First-principles data

According to GW (G0W0@PBE), ordered BeSe0.75S0.25 in P-43m (-3% biaxial strain in the (111) plane) has a calculated smallest direct gap of 3.397 eV. At the HSE06@PBE level, K4HgP2 in R-3m shows a calculated smallest direct gap of 1.738 eV. According to GW (G0W0@PBE), ordered AlP0.5Sb0.5 in R3m (-1.5% biaxial strain in the (10-10) plane) has a calculated smallest direct gap of 1.110 eV. At the HSE06@PBE level, BiAl3O6 in R3 shows a calculated smallest direct gap of 4.064 eV. At the DFT-HSE06 level, LaScO3 in P3m1 (at 4.5 GPa) shows a calculated smallest direct gap of 5.427 eV. Experiment gives LaScO3 (Pnma) at ambient pressure a band gap of 6.0 eV (onset of optical conductivity). According to DFT-PBE, Mg2SiO4 in P-3m1 (+3% biaxial strain in the (10-10) plane, other dimensions held) has a calculated smallest direct gap of 4.343 eV. In experiments on unstrained Mg2SiO4 (forsterite, olivine, Pnma), the band gap is 8.8 eV (approximate). At the HSE06@PBE level, a sheet of CaH4ZnO4 (-1% biaxial strain in its plane) shows a calculated smallest direct gap of 4.733 eV. According to HSE06@PBE, ordered CdSe0.5Te0.5 in P3m1 has a calculated smallest direct gap of 0.827 eV. At the DFT-r2SCAN level, HfTiN2O in Cm (+3.38% shear strain between [100] and [010]) (remark: doubtful: the cells may differ in a second way, such as a distortion that only some of them made, so their differences needn't come from the stated change) shows a calculated smallest direct gap of 2.139 eV. At the HSE06@PBE level, Y2Ge2O7 in C2/m (on the lattice of Y2Si2O7) shows a calculated smallest direct gap of 6.155 eV. According to GW (G0W0@PBE), ordered In0.5Al0.5P0.5Sb0.5 in Pmm2 (+0.75% biaxial strain in the (010) plane) has a calculated smallest direct gap of 0.753 eV. According to PBE+D4, α-LiAlO2 in R-3m (-0.75% biaxial strain in the (0001) plane) has a calculated smallest direct gap of 6.677 eV. At the PBE0@PBE level, CaMg2Sb2 in P-3m1 (+2.4% uniaxial strain along [1-100], other dimensions held) shows a calculated smallest direct gap of 2.395 eV. At the HSE06@PBE level, NaGe2N3 in Cmc21 (-2.25% uniaxial strain along [010], other dimensions held) shows a calculated smallest direct gap of 3.930 eV. According to HSE06@PBE, Ag2SnCl6 in Fm-3m has a calculated smallest direct gap of 2.960 eV. According to HSE06@PBE, Ba2CaWO6 in Fm-3m has a calculated smallest direct gap of 4.671 eV. In the lab, Ba2CaWO6 (I4/m) shows an optical gap of 3.6 eV (at room temperature, from the onset of optical absorption).